Computed values

| Compound | Space group | Method | Average volume per atom [Å³/atom] | measured |
|---|---|---|---|---|
| tetragonal Sr2N2Se | I4_1/amd | r²SCAN | 21.4 | - |
| monoclinic Ca2CrNbN4 | P2/m | r²SCAN | 11.7 | - |
| monoclinic Au2GaSi2 | P2_1/m | r²SCAN | 19.2 | - |
| tetragonal ZrMoN | P4/mmm | r²SCAN | 13.4 | - |
| monoclinic Zn3AlSb3 | P2/m | r2SCAN+rVV10 | 25.6 | - |
| orthorhombic TiSnO4 | Pmc2_1 | r²SCAN | 12.4 | - |
| trigonal Zn3Bi | P-3 | r2SCAN+rVV10 | 20.9 | - |
| orthorhombic HfV2O5 | Cmc2_1 | r2SCAN+U | 12.3 | - |
| trigonal SrCuCrF6 | P-31c | r2SCAN+U | 14.5 | - |
| orthorhombic BiPtIr2O6 | Cmmm | r²SCAN | 12.2 | - |
| monoclinic FeTa2Te6 | P2_1/m | r2SCAN+rVV10 | 27.4 | - |
| monoclinic ScCoNi3As4 | Pm | r2SCAN+rVV10 | 14.6 | - |
| monoclinic MnScTiO5 | Cc | r2SCAN+U | 11.1 | - |
| BiSnCl5 | P-1 | r2SCAN+rVV10 | 25.8 | - |
| triclinic gallium suboxide | P-1 | r²SCAN | 15.8 | - |
| rhombohedral FeAlGe2 | R-3m | r²SCAN | 17.9 | - |
| monoclinic In5C3 | C2 | r²SCAN | 20.7 | - |
| monoclinic BiVSiO6 | Pc | r2SCAN+rVV10 | 13.4 | - |
| hexagonal CaZrO2 | P6_3/mmc | r²SCAN | 12.6 | - |
| monoclinic La2VTe4 | P2_1/c | r2SCAN+rVV10 | 32.9 | - |
| monoclinic IrTaO5 | P2/c | r2SCAN+rVV10 | 11.1 | - |
| Sr2NiO4 | R32 | r2SCAN+U | 13.6 | - |
| alpha-lithium aluminum hydride | P2_1/c | r2SCANh | 11.2 | volume 11.47 Å³/atom (diffraction) |
| orthorhombic TaFeAs2 | Pnma | r2SCAN+rVV10 | 15.6 | - |
| Y2PtSe4 | P42/mnm | r2SCAN+rVV10 | 26.4 | - |
| BiCu3O6 | Cmmm | r²SCAN | 11.2 | - |
| Sc2Ge5 | Imma | r²SCAN | 20.7 | - |
| layered LiTiO2 | R-3m | r²SCAN | 9.1 | - |
| monoclinic Ti2NiGe2 | Pm | r²SCAN | 15.4 | - |
| orthorhombic La2CoTiS5 | Pmc2_1 | r2SCAN+rVV10 | 19.9 | - |
| AlO(NO3) | P21/c | r2SCAN+rVV10 | 11.1 | - |
| Mn2TcO6 | P-31m | HSE06 | 9.5 | - |